DFT results

Cd₂HgTe₃ (110) in Cmc2₁, 13.8 Å thick film / GGA-PBEsol / ionization potential 5.20 eV
CoPt in R3m / MEAM (force field) / volume 13.4 Å³/atom [measured: CoPt (P4/mmm): volume 13.34 Å³/atom (diffraction)]
Mg₃Zn₅Se₄Te₄ in Pm, neutral Te monovacancy (site 2 of 4), 32-atom supercell, referenced to the pure elements / GGA-PBEsol / formation energy 2.94 eV
In₃Ga₂Sn₂ (100) in C2/m, 15.3 Å thick film / r²SCAN (remark: doubtful) / work function 4.04 eV
MgAc₂O₄ in I4/mmm, neutral Mg monovacancy, 35-atom supercell, referenced to the pure elements / DFT-LDA (remark: doubtful: it includes the strain energy of another functional's geometry) / formation energy 8.56 eV
Pb₇S₃Se₃Te in Cm, Sn dopant on a Pb site (site 2 of 7), 1/21 substitution / r²SCAN / lattice constant a 7.511 Å / lattice constant b 4.338 Å / lattice constant c 24.91 Å / mean distance from the doped site to its 6 nearest neighbours 2.992 Å / change in volume per atom -0.352 %
MgGa₅ in C2/m / GGA-PBEsol / shortest distance between two atoms 2.824 Å
BSe in Fmm2, two-dimensional structure, 4L / HSE06+D3 / mean distance to the nearest neighbour 1.893 Å / height between the outermost atoms 25.78 Å / mean spacing of the layers 7.406 Å
MgCd3Se2Te2 in P3m1, neutral Te interstitial, 48-atom cell, from the pure elements / DFT-LDA (remark: doubtful: it includes the strain energy of another functional's geometry) / formation energy 0.93 eV
AuGa2Se4 in P-42m, neutral Ga vacancy, 28-atom cell, from the pure elements / GGA-PBEsol / formation energy 2.15 eV
MoPd12 in Im-3, (001) surface, 11.0 Å film / TM (remark: doubtful: it includes the strain energy of another functional's geometry) / surface energy 2.20 J/m2
LaSc₂Ga₂ in I4/mmm, Nb dopant on a Sc site, 1/10 substitution / r2SCAN+SOC (remark: doubtful: it includes the strain energy of another functional's geometry) / substitution energy 0.88 eV